Calculated properties

DFT-LDA gives In2AlAs3 (indium aluminum arsenide) (space group P-3m1) an elastic constant C33 of 105.2 GPa, an elastic constant C44 of 43.47 GPa, a Poisson's ratio (Hill average) of 0.339, a longitudinal speed of sound in a polycrystal of 4.306 km/s, a transverse speed of sound in a polycrystal of 2.127 km/s and an elastic Debye temperature of 259.4 K.
GGA-PBEsol gives 3R-copper indium oxide (at 1.5 GPa) an elastic constant C33 of 356.4 GPa, an elastic constant C44 of 16.58 GPa, a Poisson's ratio (Hill average) of 0.382, a longitudinal speed of sound in a polycrystal of 5.418 km/s, a transverse speed of sound in a polycrystal of 2.371 km/s and an elastic Debye temperature of 335.7 K.
GGA-PBEsol gives hexagonal titanium diboride an elastic constant C33 of 479.1 GPa, an elastic constant C44 of 276.4 GPa, a highest zone-centre vibration of the computed cell of 902.8 cm⁻¹, a Poisson's ratio (Hill average) of 0.118, a longitudinal speed of sound in a polycrystal of 11.70 km/s and a transverse speed of sound in a polycrystal of 7.696 km/s. In the lab, it shows a C33 of 440 GPa (hexagonal, single crystal, 298 K), a C44 of 260 GPa (single crystal, dynamic resonance), a Poisson's ratio of 0.11 (polycrystal), a longitudinal speed of sound of 11000 m/s (ceramic, hot-pressed armor-grade) and a transverse speed of sound of 7.31 km/s (typical polycrystalline ceramic, density 4.48 g/cm3).
GGA-PBEsol gives ScGaN2 (space group R-3m) (-1% biaxial strain in the (0001) plane) an elastic constant C33 of 452.4 GPa, an elastic constant C44 of 87.31 GPa, an energy relative to the unstrained cell of 3.487 meV/atom, a mean in-plane stress, positive in tension of -5.391 GPa, a Poisson's ratio (Hill average) of 0.290 and a longitudinal speed of sound in a polycrystal of 8.139 km/s.
GGA-PBEsol gives anhydrous zinc sulfate (space group I-4) an elastic constant C33 of 35.67 GPa, an elastic constant C44 of 14.62 GPa, a Poisson's ratio (Hill average) of 0.257, a longitudinal speed of sound in a polycrystal of 3.389 km/s, a transverse speed of sound in a polycrystal of 1.939 km/s and an elastic Debye temperature of 259.1 K.
GGA-PBEsol predicts that TiTaAl2 (space group P4/mmm) has an elastic constant C33 of 208.6 GPa, an elastic constant C44 of 121.6 GPa, a Drude plasma energy (mean over directions) of 5.159 eV, a Drude plasma energy (in the basal plane) of 5.078 eV, a Drude plasma energy (along c) of 5.318 eV and a resistivity times mean free path, ρλ (mean over directions) of 9.973 10⁻¹⁶ Ω m².
GGA-PBEsol gives ZrSiC2 (space group P3m1) (-1.5% biaxial strain in the (0001) plane) an elastic constant C33 of 261.3 GPa, an elastic constant C44 of 19.63 GPa, an energy relative to the unstrained cell of 4.187 meV/atom, a mean in-plane stress, positive in tension of -3.398 GPa, a Poisson's ratio (Hill average) of 0.377 and a longitudinal speed of sound in a polycrystal of 7.175 km/s.